Formula; Symmetry; System; Theory; Remark; Result; experiment
titanium dioxide; P6_222, hexagonal; at 6 GPa; rigid-ion Morse (force field); -; average volume per atom 18 Å3/atom; TiO2 (P42/mnm) at ambient pressure: volume 10.39 Å³/atom (diffraction)
NiPt3Si4; Pm; -1.2% biaxial strain in the (001) plane; PBE; -; "distance from Ni to its farthest first-shell neighbor 2.889 Å; (001) out-of-plane strain 1.252 %"; -
Ti3NbO8; C222, orthorhombic; -; SevenNet-0 (machine-learned potential); -; average volume per atom 12 Å3/atom; -
Ga2AlIn3Sb6; P31m, trigonal; -; PET-OMat-S (machine-learned potential); -; average volume per atom 33 Å3/atom; -
ZrNb4VN6; P3m1; -; PET-OMat-S (machine-learned potential); -; heat of formation -1.1 eV atom⁻¹; -
ordered In0.25Ga0.25Al0.5Sb; P-4m2, tetragonal; +2% uniaxial strain along [110], other dimensions held; HSE06@PBE; -; computed direct band gap 0.741 eV; -
SnSe2O6; Pa-3, cubic; +0.75% uniaxial strain along [001]; PET-MAD-S 1.6 (machine-learned potential); -; average volume per atom 15 Å3/atom; -
rhombohedral BaTiO3; R3m; -1.2% biaxial strain in the (0001) plane; GLLB-SC; doubtful; directionally averaged hole effective mass (harmonic mean) 1.482 m_0; -
RuZrSr2O6; I4/m, tetragonal; at 1.5 GPa; PBE; -; "electronic density of states near the Fermi level (within about 0.2 eV) 0.247 states/eV per atom; spin polarisation of the electronic states near the Fermi level -98.25 %; maximum local spin moment 1.458 Bohr magnetons"; -
ordered Hf0.5Zr0.5Se1.5Te0.5; P3m1, trigonal; -; r2SCAN+D3(BJ); -; average volume per atom 27 Å3/atom; -
ordered Mg0.5Zn0.5Se0.25Te0.75; Pm, monoclinic; +1% biaxial strain in the (001) plane; B3LYP; -; computed band gap E_g 2.1 eV; -
CdCaAsI; Pmm2, orthorhombic; -; PBE; -; bulk modulus B_0 19 GPa; -
MoTi3Si3Ge; Pm, monoclinic; -; PBEsol; -; average volume per atom 15 Å3/atom; -
4H-SiC; P63mc; -2.4% biaxial strain in the (0001) plane; Tersoff (force field); -; average volume per atom 10 Å3/atom; unstrained SiC (27-layer polytype, R3m): volume 10.34 Å³/atom (diffraction)
ordered Ge0.5Si2.5N4; I-4, tetragonal; -1.5% biaxial strain in the (001) plane; SevenNet-l3i5 (machine-learned potential); -; "elastic strain energy 4.832 meV per atom; avg. in-plane stress (+ = tension) -5.133 GPa"; -
ScBiN2; C2/m, monoclinic; -; PET-MAD-S 1.6+D3(BJ) (machine-learned potential); without LO-TO splitting; highest optical phonon frequency at Γ 542 cm^-1; -
Co2Zr; Fd-3m, cubic; -; revTPSS; -; average volume per atom 13 Å3/atom; volume 13.89 Å³/atom (diffraction)
antimony telluride; R-3m, rhombohedral; +3% biaxial strain in the (0001) plane; PBE+D3(BJ); -; average volume per atom 32 Å3/atom; unstrained Sb2Te3 (R-3m): volume 31.24 Å³/atom (diffraction)
WSSe; P3m1, trigonal; +0.75% uniaxial strain along [11-20]; PET-MAD-S 1.6+D3(BJ) (machine-learned potential); -; average volume per atom 19 Å3/atom; -
Hf2BiKO6; Pmm2, orthorhombic; +3% uniaxial strain along [010], other dimensions held; HSE06@PBE; -; computed band gap E_g 4.7 eV; -
ordered MoS1.5Te0.25Se0.25; -; nanosheet, +1.5% biaxial strain in its plane; Stillinger-Weber (force field); -; "elastic strain energy 4.879 meV per atom; average in-plane stress (tensile positive) 1.690 N/m"; -
Ti3SnS8; P-4, tetragonal; on the lattice of SnTi3Se8; PBEsol; -; "mean nearest-neighbor separation 2.282 Å; avg. NN distance at the S site (2 neighbors) 2.307 Å"; -
nickel; Fm-3m, cubic; -; PBE; -; magnetic moment per atom 0.6 μB/atom; saturation moment per atom 0.61 μB (fcc, 0 K)
ordered Hg0.25Zn0.75Se; P3m1, trigonal; -; Stillinger-Weber (force field); -; "G_VRH 25.20 GPa; Young's modulus (Voigt–Reuss–Hill average) 66.54 GPa; C11 104.3 GPa; C12 47.43 GPa; C13 40.08 GPa; C33 92.73 GPa"; -
ZrNbCN; R3m; -; LAK; -; average volume per atom 12 Å3/atom; -
BiSbSeTe2; -; nanosheet, -1.5% biaxial strain in its plane; PBE; -; electron band mass 0.10 m_0; -
NiAl; C2/m; +1% biaxial strain in the (010) plane; r2SCAN; -; "distance from Ni to its farthest first-shell neighbor 2.761 Å; (010) out-of-plane strain -0.831 %"; -
B2 AgMg; -; -; PBEsol; -; average volume per atom 18 Å3/atom; volume 18.00 Å³/atom (diffraction)
GaAlP2; P3m1; -; LDA; -; average volume per atom 20 Å3/atom; -
Ba2TiRuO6; Amm2; +1.5% biaxial strain in the (001) plane; PBE; -; "distance from Ba to its farthest first-shell neighbor 2.905 Å; (001) out-of-plane strain -0.817 %"; -
Ga10P8SbAs; Pm; -; PBE; -; computed direct band gap 0.264 eV; -
W3NbS4Se4; Pm, monoclinic; -0.75% uniaxial strain along [010]; GFN1-xTB (tight binding); -; average volume per atom 17 Å3/atom; -